First-principles data

r²SCAN gives La2Cu3Ga4Sn (P-4m2, No. 115) an interband ε2 (3 eV) of 14 and an interband ε2 (5 eV) of 9.2.
r²SCAN predicts that the 121Sb Mössbauer spectrum of Pt9Zn2Sb (P4/mmm, No. 123) has an isomer shift against InSb (Sb) of -0.16 mm/s, a quadrupole coupling (Sb) of -2.70 mm/s, a field gradient Vzz (Sb) of 6.15 ×10²¹ V/m² and a field gradient's asymmetry (Sb) of 0.00.
r2SCAN+rVV10 predicts that C14H10N2NiO4S4 (P-1, No. 2) has a hole mass (at 7° from a) of 7.9 m_e and a hole mass (at 8° from the normal to the ab plane) of 38 m_e.
r2SCAN+rVV10 predicts that BaZnAs2 (Cmcm) has a colour CIELAB (L*) of 65, a colour CIELAB (a*) of -4, a colour CIELAB (b*) of -6 and a colour CIELAB (C*) of 7.
r2SCAN+rVV10 gives PdSe2 (R-3m) a permittivity at 633 nm (ε1) of 6.5 and a permittivity at 633 nm (ε2) of 25.
r²SCAN predicts that BaPt4P6 (C2/c) has a mean Bader basin volume (Ba) of 21.2 Å³, a mean Bader basin volume (Pt) of 19.7 Å³ and a mean Bader basin volume (P) of 15.9 Å³.
r²SCAN gives YMnRhGe2 (I-4m2, No. 119) a net magnetic moment of 0.0 μB per atom.
r2SCAN with spin–orbit coupling gives K2Ag2GeSe4 (Fddd) a valence spin splitting of 0.00 meV, a valence spin splitting coefficient α of 0.00 eV Å, a conduction spin splitting of 0.00 meV and a conduction spin splitting coefficient α of 0.00 eV Å.
r2SCAN+rVV10 predicts that La4SnSbS2 (P2/m, No. 10) has a plasma frequency of 2.98 eV, a rms Fermi velocity of 5.61 ×10⁵ m/s, a resistivity times mean free path of 31.2 ×10⁻¹⁶ Ω m², a lowest plasma frequency of 2.96 eV, a highest plasma frequency of 3.00 eV and a resistivity times mean free path along best axis of 30.3 ×10⁻¹⁶ Ω m².
r²SCAN gives BaYAuSi3 (Fmmm) a mean interband ε2 from 800 to 2500 nm of 12.
HSE06 predicts that KFe(SeO4)2 (R-3, No. 148) has a calculated least direct gap of 3.97 eV.
r2SCAN+rVV10 predicts that C4H10HgS2 (C2/c) has an electrons per atom (filled shells, S 3p) of 4.6 and a band centre from the valence band top (filled shells, S 3p) of -2.27 eV.
r²SCAN gives CoZnAs (P4/nmm, No. 129) an elastic constant (C11) of 203 GPa, an elastic constant (C12) of 65.4 GPa, an elastic constant (C13) of 76.7 GPa, an elastic constant (C33) of 257 GPa, an elastic constant (C44) of 63.6 GPa and an elastic constant (C66) of 53.6 GPa.
r2SCAN+rVV10 gives silver indium telluride (P-4m2, No. 115) a bulk over shear modulus of 3.35, a longitudinal sound speed of 3.26 km/s, a transverse sound speed of 1.50 km/s, a mean sound speed of 1.69 km/s, a Debye temperature of 157 K and a minimum lattice thermal conductivity of 0.34 W/(m K). Experiment gives AgInTe2 (I-42d) a longitudinal speed of sound of 3.125 km/s (polycrystal, 295 K, ultrasonic pulse-echo) and a mean speed of sound of 1.704 km/s (polycrystal). Experiment gives AgInTe2 (chalcopyrite, I-42d) a Debye temperature of 156 K (calorimetric, 0 K value, low-temperature specific heat). Experiment gives AgInTe2 (diamond-like, I-42d) a transverse speed of sound of 1.516 km/s (ceramic, ultrasonic resonance interference).
r²SCAN gives Sr2Ir2O7 (Fd-3m, No. 227) a shear modulus of 83.4 GPa, a Young's modulus of 215 GPa, a Poisson ratio of 0.29, a density of 7.86 g/cm³, a hydrostatic bulk modulus of 172 GPa and a universal anisotropy index of 0.24.
r²SCAN gives ZrAl (P4/mmm, No. 123) an absorption of a small sphere in water (400 to 700 nm) of 15 μm²/μm³ and an absorption of a small sphere in water (700 to 1350 nm) of 7.2 μm²/μm³.